Calculated properties

rock-salt CdS [Fm-3m] was studied in LDA (VWN) (remark: doubtful: it includes the strain energy of another functional's geometry), where its relative energy vs. the wurtzite polymorph equals 71.62 meV atom⁻¹.
Within PBE, LaYTa2O8 [P2] (+1.5% shear strain between [010] and [100]) is found to have an electron effective mass m* of 1.83 m_0.
Within r2SCAN, LiReSbBi [I4/mmm] (remark: doubtful) is found to have a net magnetization of 0.13 μB per atom.
Li7Mg [P-6m2] (+2.4% biaxial strain in the (0001) plane) was studied in MACE-MPA-0 (machine-learned potential), where its volume per atom equals 20.9 A^3/atom.
MoZrCN [P4/mmm] (using the HfZrCN cell parameters) was studied in PBE, where its density of states within about 0.2 eV of the Fermi energy equals 0.554 states/eV per atom and its average band velocity magnitude at EF equals 5.274 10⁵ m/s.
Within PBEsol, cubic strontium titanium oxide [Pm-3m] is found to have a volume per atom of 11.8 A^3/atom. Measurements on it find a volume of 11.85 Å³/atom (diffraction).
YGaAlN3 [Imm2] was studied in RPBE, where its volume per atom equals 11.5 A^3/atom.
NaAlTe2 [I4/mcm] ([100] axis strained uniaxially by +4.5%) was studied in PBE, where its electron effective mass m* equals 0.30 m_0.
Si5CGe4 [Imm2] (biaxially strained by +1% in the (001) plane) was studied in PBEsol, where its cell parameter a equals 3.769 angstrom, its lattice constant b equals 19.02 angstrom, its cell length c equals 5.224 angstrom, its crystal density equals 3.928 g cm⁻³, its average nearest-neighbor distance ⟨dNN⟩ equals 2.208 angstrom and its minimum first-shell coordination distance d_min of Si equals 1.913 angstrom.
B2 MnZn [Pm-3m] (+1.6% biaxial strain in the (001) plane, other dimensions held) was studied in PW91, where its density of states within about 0.4 eV of the Fermi energy equals 0.612 states/eV per atom and its maximum local spin moment equals 3.431 μ_B. As measured, unstrained Mn0.50Zn0.50 (alloy, β1, CsCl type, Pm-3m) has an ordered moment of 3.4 μB (for Mn, canted, total Mn moment, neutron diffraction).
Within r2SCAN, ScGaAl2P4 [P4/mmm] is found to have a cell parameter a of 3.642 angstrom, a cell length c of 10.28 angstrom, a crystal density of 3.564 g cm⁻³, an average nearest-neighbor distance ⟨dNN⟩ of 2.524 angstrom, a minimum first-shell coordination distance d_min of Sc of 2.575 angstrom and a longest Sc bond length in the first coordination shell of 2.662 angstrom.
IrCu5 [C2/m] was studied in PBEsol, where its density of states within about 0.2 eV of the Fermi energy equals 0.576 states/eV per atom.